Calculated properties

At the r²SCAN level, a (010)-oriented CdCu₂SiS₃Se surface [Cm] (7.7-Å-thick slab) shows a theoretical smallest direct gap of 1.857 eV.
According to optB88-vdW, ordered Sr₀.₅Ca₀.₅TiF₆ [R3̄m] (remark: doubtful: it includes the strain energy of another functional's geometry) has an energy of mixing from SrTiF6 and CaTiF6 in the R-3m structure of -1.821 meV/atom.
At the GGA-PBEsol level, Pt substituting for Ga in rock-salt GaTe [Fm-3m] (1 in 27) (remark: doubtful) shows a density of states within about 0.4 eV of the Fermi level of 0.402 states/eV per atom.
According to HSE, the neutral Mo self-interstitial in CoMoGe₄ [Pmc2₁] (24-atom cell, chemical potentials of the pure elements) (remark: doubtful: it includes the strain energy of another functional's geometry) has a defect formation energy of 2.82 eV.
According to r²SCAN+D3(BJ), a sheet of Ti2PdS6 [P-1] (1 layer) has an ionization energy of 5.77 eV.
At the MACE-MPA-0 (machine-learned potential) level, Sn₂Ga₃AgCa₃ [P6̄2m] shows a volume of 24.2 Å³/atom.
According to EAM (force field), AlAg₂ [Cm] has a volume of 16.9 Å³/atom.
At the DFT-LDA level, a (110)-oriented FeTa surface [Pm3̄m] (6.4-Å-thick slab) shows a work function of 4.75 eV.
According to mTASK, Ti2CSi [P63/mmc] has a density of states within about 0.4 eV of the Fermi level of 0.333 states/eV per atom.
At the HSE level, a film, in (010) orientation, of AuAsTe (thickness t ≈ 8 Å (ordered-cell indices), P substitution at the outermost As sites) shows a density of states within about 0.2 eV of the Fermi level of 0.276 states/eV per atom.
According to MACE-MPA-0 (machine-learned potential), Ga₃TiO₆ [R3] has a volume of 10.3 Å³/atom.
According to GGA-PBEsol, GaZr₆O [R3̄] has a volume of 19.0 Å³/atom.
At the N12 level, Ag₆GeSO₈ [I4₁/amd] shows a theoretical band gap of 0.00 eV.
According to r²SCAN, the (110) surface of ZrPd5In4 [P4/mmm] (4.7 Å film) has a work function of 4.28 eV.
According to CHGNet 0.3.0 (machine-learned potential), Ru₂ErSi₂ [I4/mmm] has a volume of 16.5 Å³/atom. In the lab, it shows a volume of 15.91 Å³/atom (diffraction).
According to r²SCAN, Ge substituting for S in zinc-blende CdS [F-43m] (1 in 16) has a net spin moment of the cell of 1.998 μB.